## CdGeP2 chalcopyrite, geometry optimized with r2SCAN
G0W0@r2SCAN results
theoretical direct band gap: 1.65 eV
experimental value: band gap 1.8 eV

## CrC6O6 in Pnma
vdW-DF2 results
volume per atom: 15.5 Å³ per atom
experimental value: volume 14.88 Å³/atom (11 K, diffraction)

## KSb in P21/c, on the r2SCAN+rVV10 structure
HSE06 with spin-orbit coupling results
theoretical direct band gap: 1.20 eV
experimental value: band gap 0.9 eV

## alpha′-NaV2O5
r2SCAN0 results
local spin moment on V: 0.42 μB

## empressite (AgTe)
HSE06+D3 results
theoretical energy band gap: 0.87 eV
experimental value: band gap 0.73 eV (orthorhombic)

## CaGa2O4 in Pna2_1
PBE results
remark: of the electrons alone, at long wavelengths
index of refraction: 1.88
birefringence Δn: 0.0473
experimental value: CaGa2O4 (phase not stated): refractive index 1.778 (at 589 nm, greatest principal value)

## pyrite-type PtSb2 in Pa-3
LAK results
G_iso: 61.0 GPa
Young's modulus (isotropic average): 150 GPa
Poisson's ratio (polycrystalline average): 0.229
C11: 206 GPa
C12: 35.4 GPa
C13: 35.4 GPa
experimental value: C11 260 GPa (pyrite, single crystal, 298 K, ultrasonic pulse-echo), C12 68 GPa (pyrite, single crystal, 298 K, ultrasonic pulse-echo)

## Ta2NiS5 in Cmcm
BLYP results
remark: it relaxed far from the starting structure
formation energy from the elements: -0.97 eV atom⁻¹

## α-As2Te3
vdW-DF2 results
volume per atom: 34.8 Å³ per atom
experimental value: volume 28.25 Å³/atom (diffraction)

## lacunar spinel GaNb4S8
optB88-vdW results
magnetic moment per atom: 0.00 μB/atom

## rhombohedral B4C
revTPSS results
C33: 527 GPa
C44: 139 GPa
C66: 189 GPa

## Cs2Hg3I8 in Cm, using the r2SCAN-rVV10 relaxed structure
PBEsol-1/2 results
theoretical direct band gap: 2.49 eV

## NaCrSi2O6 in C2/c
HSEsol results
cell parameter a: 9.520 Å
length of lattice vector b: 8.647 Å
c: 5.247 Å
lattice angle β: 107.71 °
experimental value: a = 9.572, b = 8.709, c = 5.268 Å (single crystal, single-crystal X-ray diffraction, on the paper's own axes)

## β-UO3 in P21
rVV10 results
volume per atom: 15.8 Å³ per atom
experimental value: UO3 (Pm-3m): volume 17.82 Å³/atom (diffraction)

## hexagonal FeGe
HSE06 results
volume per atom: 15.7 Å³ per atom
experimental value: FeGe (P213): volume 12.89 Å³/atom (diffraction)

## 3R-CuGaO2
optB88-vdW results
theoretical direct band gap: 1.60 eV
experimental value: CuGaO2 (Pna21): band gap 1.47 eV (powder, diffuse reflectance absorption edge)

## L12 FePt3
B3LYP results
formation energy from the elements: -0.39 eV atom⁻¹
experimental value: formation enthalpy -82.78 kJ/mol (high-temperature direct synthesis calorimetry)

## lead chlorapatite (Pb5(PO4)3Cl)
revPBE results
formation energy from the elements: -1.73 eV atom⁻¹

## BiTeCl in P6_3mc
HSEsol results
formation energy from the elements: -0.62 eV atom⁻¹
experimental value: formation enthalpy -165.2 kJ/mol (298 K, from decomposition vapour pressure data)

## V2AlC MAX phase in P6_3/mmc
revTPSS results
remark: the same as without the splitting, since it is a metal in revTPSS
top Γ-point phonon frequency ν_max with the long-range dipole-dipole (LO-TO) correction: 720 cm⁻¹

## AlAs
HSEsol results
G_iso: 44.3 GPa
Young's modulus (isotropic average): 112 GPa
Poisson's ratio (polycrystalline average): 0.262
C11: 119 GPa
C12: 58.2 GPa
C13: 58.2 GPa
experimental value: shear modulus 44 GPa, Young's modulus 116 GPa, Poisson's ratio 0.3 (zincblende), C11 120 GPa, C12 57.2 GPa (zinc blende, 300 K)

## LaNi12B6 in Cmc2_1
RPBE results
formation energy from the elements: -0.39 eV atom⁻¹

## zinc-blende HgTe
PBE0 results
bulk modulus: 41 GPa
experimental value: bulk modulus 42.2 GPa (quoted from Landolt-Börnstein)

## spinel ZnCr2Se4
r2SCAN results
formation energy from the elements: -0.87 eV atom⁻¹